Calculations on tetragonal TiNbN [P4/nmm, No. 129] with HSE yield a calculated band gap of 0.00 eV.

With EAM (force field), we obtain for orthorhombic Ag4Al [Immm, No. 71] a volume per atom of 16.9 Å³/atom.

With r²SCAN, we obtain for orthorhombic Ti4TaV3Mn2 [Amm2, No. 38] a distance from vanadium to the furthest atom in its first coordination sphere of 3.298 Å.

With PET-OMat-S (machine-learned potential), we obtain for tetragonal CaAgYZn [P4mm, No. 99] a formation energy of -0.33 eV/atom.

Calculations on triclinic Sb2SnSe5 [P1, No. 1] (-2.4% (001) biaxial strain) with HSE06+D3(BJ) yield a calculated lowest direct bandgap of 2.175 eV.

Calculations on hexagonal Ni3Al2Bi [P-6m2, No. 187] with revTPSS (remark: doubtful: it includes the strain energy of another functional's geometry) yield a formation energy of -0.22 eV/atom.

With PET-OMAD-S+D3(BJ) (machine-learned potential), we obtain for monoclinic C3FN [P21/m, No. 11] (remark: without LO-TO splitting) a highest-frequency Γ mode without LO–TO splitting of 2415 1/cm.

With GGA-PBEsol, we obtain for cubic Ca4Po3S [Pm-3m, No. 221] a bulk modulus of 40 GPa.

With r²SCAN, we obtain for orthorhombic YNaSSe [Cmmm, No. 65] a static dielectric constant κ of 23.9.

Calculations on rhombohedral Hf2SbS [R3m, No. 160] with GGA-PBEsol yield a formation energy of -0.96 eV/atom.

Calculations on monoclinic IF [P21/c, No. 14] with rVV10 yield a theoretical density of 4.822 g/cm^3, a mean nearest-neighbour distance of 2.196 Å, an a of 9.244 Å, a b-axis length of 4.654 Å, a lattice parameter c of 10.44 Å and a lattice angle β of the conventional cell of 116.5 deg.

With r²SCAN, we obtain for rhombohedral Cd3Hg2Zn2Se7 [R3m, No. 160] a volume per atom of 27.2 Å³/atom.

With HSE, we obtain for tetragonal TaMnIr2 [P4/mmm, No. 123] (remark: doubtful: it relaxed to a cell whose proportions differ from the given one's by over 8%) a DOS within ~0.4 eV of EF of 0.301 states/eV per atom, a spin polarization near the Fermi level of -62.28 % and a maximum atom-resolved spin moment of 4.118 μ_B.

With TPSSh, we obtain for tetragonal Al8NP7 [P-4m2, No. 115] (under 6 GPa) a calculated band gap of 1.39 eV.

With rVV10, we obtain for MoV2S6 [R-3] a DOS within ~0.2 eV of EF of 0.637 states/eV per atom.

With GW (G0W0 from r²SCAN), we obtain for α-NaFeO2-type SrHfN2 [R-3m, No. 166] a calculated band gap of 0.89 eV.

With r²SCAN+D3(BJ), we obtain for monoclinic Sr2As2O2Te3 [C2/m, No. 12] (remark: doubtful: it includes the strain energy of another functional's geometry) a formation energy of -1.45 eV/atom.

With PET-MAD-S 1.6 (machine-learned potential), we obtain for rhombohedral MgZn3Te4 [R3m, No. 160] a wavenumber of the lowest-lying optical phonon at the Brillouin zone centre (negative if imaginary) of 31.42 1/cm.

Calculations on trigonal Pb5SnS6 [P-3m1, No. 164] with r²SCAN yield a formation energy of -0.64 eV/atom.

Calculations on rhombohedral CsSbCl6 [R-3, No. 148] (-2.4% (0001) biaxial strain) with GGA-PBEsol yield a strain energy per atom of 1.887 meV atom⁻¹ and an average in-plane normal stress (+ tensile, − compressive) of -0.467 GPa.

Measurements on InS (Pnnm) find a volume of 23.29 Å³/atom (diffraction). With PET-OMAD-S+D3(BJ) (machine-learned potential), we obtain for InS [C2/m] a volume per atom of 24.7 Å³/atom.

In experiments on MgZnO2 (alloy, P63mc), the band gap is 4.5 eV (film). Calculations on MgZnO2 [I41/amd] (at 7.5 GPa) with TPSSh yield a calculated lowest direct bandgap of 4.468 eV.

Calculations on AuIrS2 [R-3m] (-2% uniaxial strain along [0001]) with HSE yield an a of 3.618 Å, a lattice parameter c of 20.26 Å, a theoretical density of 9.832 g/cm^3, a mean nearest-neighbour distance of 2.294 Å, a minimum distance from Au to its nearest neighbors of 2.272 Å and a distance from gold to the furthest atom in its first coordination sphere of 2.272 Å.

Calculations on cubic Fr2PdH6 [Fm-3m, No. 225] with GGA-PBEsol yield an elastic modulus C44 of 5.07 GPa, a Poisson's ratio (Voigt–Reuss–Hill average) of 0.327, a longitudinal sound speed in the polycrystalline material of 1.986 km s⁻¹, a polycrystalline shear wave velocity of 1.007 km s⁻¹ and an elastic-constant Debye temperature TD of 122.9 K.